Calculated properties

GGA-PBE gives RuNiSi$_4$ [#123] a volume of 14 Å³ per atom. r2SCAN+rVV10 predicts that B1 potassium fluoride has a volume of 18 Å³ per atom. In the lab, KF (Fm-3m) shows a volume of 19.11 Å³/atom (diffraction). PET-OMat-S (machine-learned potential) gives spinel mercury thiochromite (-2% uniaxial strain along [001]) a volume of 20 Å³ per atom. PET-OMAD-S (machine-learned potential) predicts that NaAgCl$_2$ [#38] has a volume of 22 Å³ per atom.